Computed values

## In2CTe(11-20) surface (space group R3m), t_film = 7.9 Å
PBE results
ionization energy: 4.67 eV

## In2AlAs3 (space group Imm2), (010) surface, 18.9 Å film
WC results
ionization energy: 4.91 eV

## GeTe, two-dimensional structure
PBE results
ionization energy: 4.29 eV

## Ge2SSe (space group P2_1/m), two-dimensional structure, 1-layer
rev-vdW-DF2 results
ionization energy: 4.79 eV
lab value: Ge2SSe (alloy, Pnma): ionisation energy 5.6 eV (XPS)

## Zr2Sn2SeS7, sheet
PBEsol results
ionization energy: 6.46 eV

## Al6AsP2Sb3(010) surface (space group Cm), t_film = 18.6 Å
PBEsol results
ionization energy: 4.75 eV

## GeCrTe3, Al at the Cr position in a sheet, x_Al = 25%
PBE results
ionization energy: 4.98 eV

## Ag2AlGaAs2I2(100) surface (space group C2), t_film = 6.1 Å
PBEsol results
ionization energy: 4.83 eV

## GaAlSb2(11-20) surface (space group R3m), t_film = 13.2 Å
r2SCAN results
ionization energy: 4.89 eV

## GeSi2(001) surface (space group C2/c), 9.7-Å-thick slab passivated with hydrogen
HSE06@PBE results
ionization energy: 4.87 eV

## AsSbI6 (space group R3), sheet, 2 layers
r2SCAN+rVV10 results
ionization energy: 6.15 eV

## wurtzite ZnTe(10-10) surface, t_film = 15.1 Å
PW91 results
ionization energy: 5.25 eV
lab value: ZnTe (phase not stated): ionisation energy 5.76 eV (photothreshold)